V3Pt (Pm-3n): calculated and measured properties

Volume
- lab: 13.89 Å³/atom (diffraction)
- lab: 13.95 Å³/atom (diffraction)
- calculated, DFT-LDA: 13.12 Å³/atom
- calculated, PET-MAD-S 1.6 (machine-learned potential): 13.75 Å³/atom
- calculated, GGA-PBE: 13.92 Å³/atom
- calculated, LAK: 14.04 Å³/atom

Band gap
- lab: 0 eV (A15, a metal, no gap)
- calculated, DFT-LDA: 0.00 eV
- calculated, GGA-PBE: 0.00 eV
- calculated, LAK: 0.00 eV

Lattice constant a
- lab: 4.817 Å (A15)
- calculated, DFT-LDA: 4.717 Å